Computed values

Mg1 O2 Zn1 in P3m1, #156 / PBEsol0 / theoretical widest gap in the density of states around E_F 3.886 eV / theoretical gap between the highest occupied and lowest unoccupied levels 3.886 eV [experimental value: Mg0.5Zn0.5O (alloy): band gap 4.5 eV (film)]
Mo1 S8 W3 in Imm2, #44 / r2SCAN+rVV10 / theoretical widest gap in the density of states around E_F 0.921 eV / theoretical gap between the highest occupied and lowest unoccupied levels 0.921 eV [experimental value: Mo0.25W0.75S2 (alloy, P63/mmc): optical gap 1.9 eV (1 layer, reflectance contrast at room temperature)]
15R-SiC in R3m, neutral C interstitial, 40-atom cell / PBEsol (remark: doubtful: the moment doesn't fit the electron count, so bands are partly filled on this k-mesh) / theoretical widest gap in the density of states around E_F 0.720 eV / theoretical gap between the highest occupied and lowest unoccupied levels 0.000 eV [experimental value: undoped SiC (15R, R3m): band gap 2.9 eV (indirect)]
Ba1 O6 Sr1 Ti1 Zr1 in F-43m, #216 / revPBE / theoretical widest gap in the density of states around E_F 2.486 eV / theoretical gap between the highest occupied and lowest unoccupied levels 2.486 eV
S3 Sb2 in C2/m, #12, As_S center (3-fold site), substitution level 1/18 / LDA / theoretical widest gap in the density of states around E_F 0.392 eV / theoretical gap between the highest occupied and lowest unoccupied levels 0.000 eV [experimental value: undoped S3 Sb2 (Pnma): band gap 1.62 eV]
gamma-Ni2SiO4 / PBE+U / theoretical widest gap in the density of states around E_F 3.455 eV / theoretical gap between the highest occupied and lowest unoccupied levels 3.455 eV
rhombohedral GaF3, V_Ga[0] center, 32 atoms per supercell / PBE / theoretical widest gap in the density of states around E_F 3.943 eV / theoretical gap between the highest occupied and lowest unoccupied levels 0.058 eV [experimental value: undoped GaF3 (rhombohedral, R-3c): band gap 9.6 eV]
C in Fd-3m / RPBE / theoretical widest gap in the density of states around E_F 4.117 eV / theoretical gap between the highest occupied and lowest unoccupied levels 4.117 eV [experimental value: band gap 5.47 eV (diamond)]
kyanite (Al2SiO5) / PBE+D4 / theoretical widest gap in the density of states around E_F 5.847 eV / theoretical gap between the highest occupied and lowest unoccupied levels 5.847 eV [experimental value: band gap 9.4 eV (kyanite, 300 K, normal-incidence specular reflectance)]
Mg1 S1 Se1 Zn1 in Pmm2, #25 / PBE0@PBE / theoretical widest gap in the density of states around E_F 3.667 eV / theoretical gap between the highest occupied and lowest unoccupied levels 3.667 eV
Al2S3 in R-3c, neutral H interstitial, 40-atom cell / PBE+D3(BJ) / theoretical widest gap in the density of states around E_F 2.022 eV / theoretical gap between the highest occupied and lowest unoccupied levels 0.000 eV [experimental value: undoped Al2S3 (wurtzite): band gap 4.1 eV (298 K)]
S1 Se1 W1 in P-6m2, #187, S_i[0] center, 36 atoms per supercell / GFN1-xTB (tight binding) / theoretical widest gap in the density of states around E_F 0.763 eV / theoretical gap between the highest occupied and lowest unoccupied levels 0.763 eV [experimental value: S1 Se1 W1 (P3m1): optical gap 1.84 eV (film, 1 layer, photoluminescence band centre)]
Hf1 S4 Sn1 in Imma, #74, V_S[0] center (next to 1 Hf and 2 Sn), 24 atoms per supercell / HSE06@PBE / theoretical widest gap in the density of states around E_F 0.882 eV / theoretical gap between the highest occupied and lowest unoccupied levels 0.882 eV
Ga4 S1 Se3 in P3m1, #156, Hg_Ga center (site 2 of 8), 12.5% Hg substitution / HSE06 (remark: doubtful: the cells may be in different spin or electronic states, so their differences needn't come from the stated change) / theoretical widest gap in the density of states around E_F 0.777 eV
4H-SnS2, P_S center (site 2 of 2), substitution level 1/16 / HSEsol (remark: doubtful) / theoretical widest gap in the density of states around E_F 0.422 eV / cell spin magnetic moment 1 Bohr magnetons [experimental value: undoped SnS2 (4-layer polytype, P63mc): band gap 2.22 eV (optical absorption)]
Al1 Ga3 O6 in R3, #146, Sn_Ga center (site 3 of 3), 16.7% Sn substitution / PBEsol / theoretical widest gap in the density of states around E_F 2.315 eV / theoretical gap between the highest occupied and lowest unoccupied levels 0.000 eV [experimental value: Al0.5Ga1.5O3 (alloy, monoclinic beta, C2/m): band gap 5.15 eV (film, XPS energy loss onset)]